Simulation summary

We ran PBEsol on rock-salt hafnium(IV) carbide and found that its density of states within about 0.4 eV of the Fermi energy is 0.149 states/eV per atom, its polycrystalline shear modulus in the Voigt-Reuss-Hill approximation is 190.1 GPa, its Hill Young's modulus EH is 457.0 GPa, its C11 is 547.9 GPa, its C12 is 109.5 GPa and its C44 is 172.8 GPa. Measurements on it find a shear modulus of 195 GPa (B1 NaCl, 298 K), a Young's modulus of 461 GPa (B1 NaCl, 298 K), a C11 of 500 GPa (B1 NaCl, 298 K), a C12 of 114 GPa (B1 NaCl, 298 K) and a C44 of 180 GPa.
When B6 Ta2 Zr1 [R-3m, #166] is calculated with PBE, the density of states within about 0.4 eV of the Fermi energy is 0.256 states/eV per atom, the polycrystalline shear modulus in the Voigt-Reuss-Hill approximation is 215.0 GPa, the Hill Young's modulus EH is 514.5 GPa, the Γ-point frequency of the computational cell's topmost phonon branch is 786.0 cm^-1, the ν (Hill average) is 0.197 and the longitudinal wave speed cL in a polycrystal is 7.529 km s⁻¹.